Computed values

- Ag2KPSe4 (#23), same cell size and shape as KAu2PSe4: MGGAC electron band mass 0.91 mₑ
- CoNi5 (C2/m), +2% biaxial strain in the (001) plane, other dimensions held: PET-OMat-S (machine-learned potential) strain-induced change in total energy 12.15 meV atom⁻¹, average of the two in-plane principal stresses (tension taken as positive) 8.592 GPa
- MnK2CsSe4 (#121), all spins aligned parallel: AM05 magnetic moment 0.25 μB/atom
- ilmenite-type nickel titanium trioxide, under uniaxial strain of -2% in the [0001] direction: HSE06 magnetic moment 0.40 μB/atom [measured: unstrained NiTiO3 (R-3): saturation moment per atom 0.446 μB (in a saturating field, 1.5 K, pulsed-field magnetisation)]
- C2P2O6S2 (C2/c), at 6 GPa: rVV10 V/N 12.7 A^3/atom
- Sn4Ru6Pd (#156), at a pressure of 3 GPa: vdW-DF2 average DOS within approximately ±0.4 eV of the Fermi level 1.066 states/eV per atom, DOS spin polarization near EF -12.14 %, largest local magnetic moment (spin contribution) 1.068 μ_B
- Ga3Co2RuSc3 (#189): MS-B86bl (remark: doubtful: it includes the strain energy of another functional's geometry) ΔEf -0.51 eV/atom
- HfSb (#63): BEEF-vdW average DOS within approximately ±0.4 eV of the Fermi level 0.541 states/eV per atom
- ordered Ta2.5Nb2.5Mn (#25), Pmm2 site ordering, fraction of unlike pairs = 52%: LDA (remark: doubtful: it includes the strain energy of another functional's geometry) ΔE vs. Pmmm order 5.949 meV atom⁻¹
- AuCo3Hf4 (#6): HSE06 average DOS within approximately ±0.2 eV of the Fermi level 0.553 states/eV per atom
- AuTl2I3Br2 (#2): r²SCAN (remark: doubtful) electron band mass 0.17 mₑ
- CaSnS2 (P4/nmm), started as Pmn21: rMS-RPBEl V/N 24.8 A^3/atom
- MgAu2 (#194): EAM (force field) (remark: without LO-TO splitting) ω_max(Γ) 310 cm⁻¹
- Ca2CdO3 (Immm): PBEsol (remark: without LO-TO splitting) ω_max(Γ) 410 cm⁻¹
- LaPdAl (C2/m): MACE-MPA-0 (machine-learned potential) bulk modulus 57 GPa
- L10 AuCu (P4/mmm), +0.8% uniaxial strain along [110]: HSE06 (remark: doubtful) average Fermi velocity 11.03 10⁵ m/s
- ordered Sn0.25Si0.75O2 (#71), under uniaxial strain of -2.25% in the [100] direction: rigid-ion Morse (force field) V/N 9.2 A^3/atom
- ThSi2-type YSi2 (I41/amd), +3.6% biaxial strain in the (001) plane: PET-OMat-S (machine-learned potential) V/N 19.4 A^3/atom [measured: unstrained YSi2 (P6/mmm): volume 17.53 Å³/atom (diffraction)]
- GaAlAsSb (P3m1): LDA bulk modulus 62 GPa
- YSO (Cm), Cm order with 82% unlike pairs: PBEsol a 8.641 Å, lattice parameter b 3.983 Å, unit-cell edge length c 6.226 Å, volumetric mass density 4.246 g/cm3, ⟨dNN⟩ 2.106 Å
- Y4HfPt5 (P4/mmm): TASK average DOS within approximately ±0.2 eV of the Fermi level 0.529 states/eV per atom
- UNCl (P4/nmm), +3% uniaxial strain along [001]: HISS largest local magnetic moment (spin contribution) 1.589 μ_B
- NaSO4 (#2): r²SCAN strong-absorption edge at α = 10 × 10⁴ cm⁻¹ 5.710 eV, reflectance at 589 nm 5.540 %, refractive index at a wavelength of 589 nm 1.616, extinction coefficient at 589 nm 0.000, refractive index at a wavelength of 193 nm 1.482, extinction coefficient at 193 nm 0.057
- Cs2In3I2Br3 (C2/m): PBEsol ΔEf -1.08 eV/atom